Task: estimate the HSE06 result for HfZr2TiO8 (C222).
Answer: calculated band gap E_g 4.6 eV

Task: estimate the HSE06@PBE result for tetragonal Zr₂GeSiO₈ (I-4, tetragonal) (+0.8% axial strain in the [100] direction).
Answer: calculated band gap E_g 6.0 eV

Q: What does PBEsol give for CsLuMn2O6 (P-6m2)?
A: The calculated band gap E_g is 0.0 eV.

Q: What does GW (G₀W₀@LDA) give for K2Te (Fm-3m) (at 4 GPa)?
A: The calculated band gap E_g is 4.0 eV.

Q: What does PBE give for rhombohedral ZrSSe (R3m, rhombohedral) (fixed MoSSe cell)?
A: The calculated band gap E_g is 0.0 eV.
In the lab, ZrSSe (P-3m1) shows a band gap of 1.46 eV (single crystal, n-type, approximate).

Task: estimate the vdW-DF2 result for an atomically thin sheet of cadmium diiodide (CdI₂).
Answer: calculated band gap E_g 2.2 eV

Q: What does PBEsol give for trigonal La₂YLuO₆ (P3m1, trigonal)?
A: The calculated band gap E_g is 4.0 eV.

Q: What does HSEsol give for tetragonal mercuric hydride (HgH₂) (P4₂/mnm, tetragonal)?
A: The calculated band gap E_g is 1.8 eV.

Q: What does LDA give for rhombohedral NaNCO (R3m, rhombohedral) (+0.8% axial strain in the [0001] direction)?
A: The calculated band gap E_g is 4.3 eV.

Task: estimate the optB88-vdW result for cubic tungsten(VI) sulfide (WS₃) (Pm-3m, cubic) (biaxially strained by +1.5% in the (001) plane).
Answer: calculated band gap E_g 0.0 eV

Q: What does r²SCAN give for orthorhombic TaNbAsP (Imm2, orthorhombic) (biaxially strained by +1% in the (100) plane)?
A: The calculated band gap E_g is 0.0 eV.

Task: estimate the rSCAN result for orthorhombic potassium metaniobate (KNbO₃) (Amm2, orthorhombic) (+0.75% shear, axes [100] and [010]).
Answer: calculated band gap E_g 2.7 eV

Task: estimate the HSE06 result for orthorhombic HfZr₂SnO₈ (C222, orthorhombic) (fixed HfZr₂TiO₈ cell).
Answer: calculated band gap E_g 6.1 eV

Task: estimate the PBEsol result for Pb2CdH6 (I4/mmm).
Answer: calculated band gap E_g 0.0 eV

Task: estimate the HSEsol result for tetragonal GeSi₁₁ (P-4m2, tetragonal) (+3.6% biaxial strain in (001), no Poisson relaxation).
Answer: calculated band gap E_g 0.8 eV

Q: What does HSE06 give for a sheet of MoS2 (+2% uniaxial strain along a shortest lattice vector)?
A: The calculated band gap E_g is 2.0 eV.

Task: estimate the PBE result for trigonal ZrTaAlC (P-3m1, trigonal).
Answer: calculated band gap E_g 0.0 eV

Q: What does GW (G₀W₀@PBE) give for trigonal AlBNP (P3m1, trigonal) (biaxially strained by +1% in the (0001) plane)?
A: The calculated band gap E_g is 2.2 eV.

Task: estimate the PBEsol result for an atomically thin sheet of Zr₄S₅Se₃ (biaxial strain ε_∥ = +3.2%).
Answer: calculated band gap E_g 1.0 eV

Q: What does LDA give for 6R-CaSi2 (R-3m)?
A: The calculated band gap E_g is 0.0 eV.
Measurements on it find a band gap of 0 eV (6-layer polytype, metallic, no gap).

Task: estimate the PBE result for MoSiC2 (P63mc).
Answer: calculated band gap E_g 0.0 eV

Task: estimate the PBEsol result for orthorhombic Zr₂CN (Pmmn, orthorhombic).
Answer: calculated band gap E_g 0.0 eV

Task: estimate the PBEsol result for tetragonal In₂PAs (P-4m2, tetragonal) (+1.5% axial strain in the [001] direction).
Answer: calculated band gap E_g 0.0 eV

Task: estimate the B3LYP result for open-framework elemental silicon (Si24).
Answer: calculated band gap E_g 1.7 eV
As measured, it has a band gap of 1.35 eV (Si24, quasi-direct).

Q: What does LDA give for Na2ScBiSb (P4/nmm) (at 0.5 GPa)?
A: The calculated band gap E_g is 0.0 eV.

Task: estimate the PBE result for cubic CdH₂ (Fm-3m, cubic).
Answer: calculated band gap E_g 0.0 eV

Q: What does GW (G₀W₀@PBE) give for BC2P (Pmm2)?
A: The calculated band gap E_g is 1.0 eV.

Task: estimate the HSE06@PBE result for trigonal WMo₃Se₆Te₂ (P3m1, trigonal) (+2% axial strain in the [1-100] direction).
Answer: calculated band gap E_g 1.1 eV

Q: What does WC give for cubic barium zirconium oxide (biaxially strained by +2.4% in the (110) plane)?
A: The calculated band gap E_g is 2.8 eV.
In experiments on unstrained BaZrO3 (cubic perovskite, Pm-3m), the band gap is 5.3 eV.

Q: What does PBEsol give for tetragonal Co₂ZrSi₂ (I4/mmm, tetragonal) (+0.75% shear, axes [100] and [001])?
A: The calculated band gap E_g is 0.0 eV.

Task: estimate the GW (G₀W₀@PBE) result for trigonal TiAsCl (P3m1, trigonal) (biaxially strained by +2% in the (0001) plane).
Answer: calculated band gap E_g 1.1 eV

Q: What does MS2 give for trigonal tin(IV) oxide (SnO₂) (P3₂21, trigonal)?
A: The calculated band gap E_g is 2.0 eV.
Measurements on SnO2 (tetragonal, P42/mnm) find a band gap of 3.6 eV.